Simulation summary

vdW-DF2 run on ZnCdOS [Cc, #9] finished: formation energy = -1.17 eV per atom
DFT (PBEsol) run on TmBi₂O₄Br [P4/mmm, #123], +1.5% biaxial strain in the (001) plane, other dimensions held finished: calculated band gap = 0.00 eV
WC run on TaNb₃V₄Al₄ [Pmm2, #25], +1% biaxial strain in the (001) plane finished: average DOS within approximately ±0.4 eV of the Fermi level = 0.909 states/eV per atom
HSE06 hybrid DFT run on PtCoZnGa [F4̄3m, #216] (remark: not the ground state) finished: average DOS within approximately ±0.2 eV of the Fermi level = 0.265 states/eV per atom, near-E_F spin polarization = -9.48 %, largest single-site spin moment (m_max) = 1.850 μ_B
HSE06 hybrid DFT run on Cs2SrMg2S4 [C2/m], -1.6% biaxial strain in the (001) plane finished: d_max from S to its first coordination shell = 2.500 Å, lattice strain perpendicular to the (001) planes = 0.861 %
r2SCAN meta-GGA run on PtAg₃ [Pm3̄m, #221], +1% uniaxial strain along [111] finished: lattice constant a = 4.057 Å, mass density = 12.90 g cm⁻³, average nearest-neighbor distance = 2.856 Å, shortest Pt–X distance (X in the first shell) = 2.856 Å, d_max from Pt to its first coordination shell = 2.881 Å, mean transverse strain ε_trans = -0.303 %
WC run on PtCoO2 [R-3m] finished: calculated band gap = 0.00 eV; vs experiment: band gap = 0 eV (delafossite 3R, metallic, no gap)
EAM (force field) run on TiAu₄ [I4/m, #87], -1.5% uniaxial strain along [100] finished: cell volume per atom = 17.4 A^3/atom
DFT (PBEsol) run on LuAuSi [P6₃mc, #186] finished: elastic tensor component C33 = 140.2 GPa, elastic tensor component C44 = 74.21 GPa, Drude plasma energy ħω_p averaged over directions = 1.829 eV, free-carrier plasma energy in the ab plane = 2.070 eV, Drude ħω_p (c-axis component) = 1.208 eV, ρ × λ (directional average) = 66.62 10⁻¹⁶ Ω m²
PET-OMAD-S (machine-learned potential) run on CaZr₂Pd₂ [I4/mmm, #139] finished: isotropic shear modulus μ (Hill approximation) = 21.18 GPa, modulus of elasticity (Hill average) = 59.02 GPa, elastic tensor component C11 = 114.9 GPa, elastic tensor component C12 = 72.74 GPa, elastic tensor component C13 = 83.71 GPa, elastic tensor component C33 = 122.3 GPa
DFT (PBEsol) run on Li₃Tl [Fm3̄m, #225], at 3 GPa finished: cell volume per atom = 16.2 A^3/atom; vs experiment: Li3Tl (Fm-3m) at ambient pressure: volume = 18.55 Å³/atom (diffraction)
HSE06 hybrid DFT run on Al₆As₅Sb [P3m1, #156], on the lattice of Ga6As5Sb finished: calculated band gap = 1.36 eV
MACE-MPA-0+D3(BJ) (machine-learned potential) run on CdI2-type silicon(IV) sulfide [P3̄m1, #164], +3% biaxial strain in the (0001) plane finished: lowest zone-center optical phonon frequency (negative if imaginary) = 218.4 cm-1
DFT-LDA run on Sr₂TiGeO₆ [Fm3̄m, #225] finished: formation energy = -3.15 eV per atom
r2SCAN meta-GGA run on Hf₈Rh₂AgAu [I4/mmm, #139], -3% biaxial strain in the (110) plane finished: lowest zone-center optical phonon frequency (negative if imaginary) = 58.60 cm-1
DFT (PBEsol) run on Co₄Al₃Ge [P4/mmm, #123] (remark: without LO-TO splitting) finished: maximum zone-center phonon frequency (no LO-TO splitting) = 385 cm-1
r²SCAN+D4 run on In₄PAs₂Sb [P4̄m2, #115] (remark: doubtful: the gap is so narrow that the bands may be crossed or inverted) finished: calculated direct gap E_g,dir = 0.124 eV
optB88-vdW run on FeSi₂ (iron disilicide) [P4/mmm, #123] finished: cell volume per atom = 12.8 A^3/atom; vs experiment: volume = 12.47 Å³/atom (diffraction)
HSE06 hybrid DFT run on SrMoF₆ [P312, #149], +1.6% biaxial strain in the (11-20) plane, other dimensions held (remark: doubtful: the cells may differ in a second way, such as a distortion that only some of them made, so their differences needn't come from the stated change; without LO-TO splitting) finished: maximum zone-center phonon frequency (no LO-TO splitting) = 618 cm-1
DFT-LDA run on Y₂Sc₄In₂PN [I4/mmm, #139] finished: cell volume per atom = 20.7 A^3/atom
HSE06 hybrid DFT run on BeZn₂STe₂ [P6₃mc, #186], -1.5% biaxial strain in the (11-20) plane finished: lowest zone-center optical phonon frequency (negative if imaginary) = 29.56 cm-1
LAK run on MoB2 [I41/amd] finished: cell volume per atom = 8.8 A^3/atom; vs experiment: MoB2 (P6/mmm): volume = 8.27 Å³/atom (diffraction)
HSE06 hybrid DFT run on ScHfSnN [P3̄m1, #164] finished: formation energy = -1.22 eV per atom
HSE06 hybrid DFT run on Ti₃Cu₄Si₂ [P6̄2m, #189], on the lattice of Ti3Cu4Ge2 finished: calculated band gap = 0.00 eV
DFT (PBEsol) run on Cs3Rb2CuSb2 [R-3m], +4.5% shear strain between [0001] and [11-20] finished: total energy per atom referenced to zero strain = 1.110 meV atom⁻¹, stress in shear = 0.197 GPa
DFT (PBEsol) run on TiSi₂C₃ [P3m1, #156], at 15 GPa finished: cell volume per atom = 10.4 A^3/atom
HSE06 hybrid DFT run on NbMnPt₂ [I4/mmm, #139] (remark: not the ground state) finished: average DOS within approximately ±0.2 eV of the Fermi level = 0.356 states/eV per atom, near-E_F spin polarization = -33.43 %, largest single-site spin moment (m_max) = 4.207 μ_B
DFT (PBEsol) run on SrPtAl [P6̄2m, #189] finished: mass density = 8.085 g cm⁻³, average nearest-neighbor distance = 2.834 Å, lattice constant a = 7.070 Å, c = 4.408 Å, average Sr-site bond length (15 nearest neighbors) = 3.336 Å
r2SCAN meta-GGA run on Ag₄Cu [Immm, #71] (remark: without LO-TO splitting) finished: maximum zone-center phonon frequency (no LO-TO splitting) = 166 cm-1
r2SCAN meta-GGA run on Sc₂Ni₂Si [Immm, #71], -2.25% biaxial strain in the (001) plane, other dimensions held finished: average nearest-neighbor distance = 2.447 Å, shortest Ni–X distance (X in the first shell) = 2.289 Å, d_max from Ni to its first coordination shell = 2.729 Å
DFT (PBEsol) run on ScGa₂Al₂N₅ [R3m, #160] (remark: without LO-TO splitting) finished: maximum zone-center phonon frequency (no LO-TO splitting) = 782 cm-1
DFT (PBEsol) run on In3GaP4 [Pm] (remark: without LO-TO splitting) finished: maximum zone-center phonon frequency (no LO-TO splitting) = 350 cm-1